First-principles data

[r²SCAN] Ti2Ru2Si (space group C2/m) (remark: the magnetic order is undecided): largest atom-resolved magnetic moment = 0.22 μ_B, magnetisation μ_0M = 0.00 T, absolute value of the spin polarization at E_F = 0.00 %, E(lowest non-FM order) − E(FM) = -2 meV per magnetic atom
[r²SCAN] Ba6Si (space group P21/c): largest atom-resolved magnetic moment = 0.22 μ_B, magnetisation μ_0M = 0.02 T, absolute value of the spin polarization at E_F = 23 %
[r2SCAN+U] Sr2FeCrO5 (space group P63/mmc): formation enthalpy = -2.46 eV per atom
[r2SCAN+U] FeGaO3 (space group Cm): total magnetic moment per atom = 0.00 μB per atom [lab value: FeGaO3 (orthorhombic Pc2_1n, Pna21): saturation moment per atom = 0.09 μB (ceramic, 5 K, vibrating sample magnetometry)]